DFT results

Q: What does HSE06+D3 give for La2CBr2 (R-3m, No. 166)?
A: The calculated band gap is 1.01 eV.

Experiment gives CsGeTaS5 (triclinic) a band gap of 1.99 eV.
Q: What does r2SCAN+rVV10 give for CsGeTaS5 (P1, No. 1)?
A: The calculated band gap is 1.62 eV.

When KSnSb (P63mc) is measured, the band gap is 0.54 eV (powder, diffuse reflectance).
Q: What does hybrid DFT (HSE06) give for KSnSb (P3m1)?
A: The calculated band gap is 0.73 eV.

Experimentally, SrZn2P2 (P-3m1) has a band gap of 1.7 eV (powder, diffuse reflectance).
Task: estimate the DD-r2SCANH with spin-orbit coupling result for SrZn2P2 (P-3m1, No. 164).
Answer: calculated band gap 1.57 eV

Measurements on Ba5Nb4O15 (P-3m1) find a band gap of 3.85 eV (layered perovskite).
Q: What does hybrid DFT (HSE06) give for Ba5Nb4O15 (P-3m1)?
A: The calculated band gap is 4.13 eV.

Task: estimate the DD-r2SCANH with spin-orbit coupling result for SeS2 (R-3m, No. 166).
Answer: calculated band gap 0.93 eV

Q: What does hybrid DFT (HSE06) give for CsAc2CuSeS3 (Cmcm, No. 63)?
A: The calculated band gap is 2.34 eV.

When CdSe (F-43m) is measured, the band gap is 1.7 eV (zincblende, 300 K).
Task: estimate the hybrid DFT (HSE06) result for zinc-blende CdSe (F-43m).
Answer: calculated band gap 1.51 eV

Q: What does G0W0 with spin-orbit coupling give for Na2SnSb2 (I-42d, No. 122)?
A: The calculated band gap is 1.11 eV.

Task: estimate the hybrid DFT (HSE06) result for trirutile LiTaWO6.
Answer: calculated band gap 4.41 eV

Q: What does hybrid DFT (HSE06) give for Cs2Sn2O3 (I2_13, No. 199)?
A: The calculated band gap is 2.14 eV.

Q: What does DFT (r2SCAN) give for KNO3 (R3m, No. 160)?
A: The calculated band gap is 3.61 eV.